Simulation summary

beta-oxygen was studied in MACE-MPA-0+D3(BJ) (machine-learned potential), where its cell volume per atom equals 19.2 Å³/atom.

Within PET-MAD-S 1.6+D3(BJ) (machine-learned potential), C20H8S2 in P2_1/c (P = 6 GPa) is found to have a cell volume per atom of 8.5 Å³/atom. As measured, C20H8S2 (P21/c) at ambient pressure has a volume of 10.75 Å³/atom (173 K, diffraction).